Simulation summary

Compound; Space group; Functional; Result; lab value
orthorhombic Sr2AuGeSi2; Fmmm; r2SCAN meta-GGA; E_form -0.7 eV/atom; -
KCu7CdO2(SeO3)2Cl9; P63/mmc; r²SCAN+U; "max. atomic-sphere spin moment ms 0.69 μ_B; energy change from the most favourable altermagnetic order to the most favourable competing order -2.2 meV per magnetic atom"; -
Y2CoTiO6; P21/c; r²SCAN+U; mean atomic volume 11 Å3/atom; -
body-centered cubic Au; -; r2SCAN meta-GGA; "Au 5d PDOS per atom integrated over occupied states 9.8; mean energy of the filled gold 5d states measured from the Fermi level -4.27 eV"; -
rock-salt GeSe; Fm-3m; HSE06 hybrid DFT; calculated bandgap 0.1 eV; GeSe (Pnma): band gap 1.0 eV (single crystal, optical absorption)
tetragonal manganese phosphide Mn3P2; P-4m2; r2SCAN meta-GGA; calculated bandgap 0.0 eV; -
monoclinic thallium indium oxide Tl5InO4; C2/m; HSE06 hybrid DFT; calculated bandgap 0.7 eV; -
tetragonal intermetallic CoZn4; I4/mmm; r2SCAN meta-GGA; "average QTAIM atomic volume of Co 12.6 Å³; average QTAIM atomic volume of Zn 13.4 Å³"; -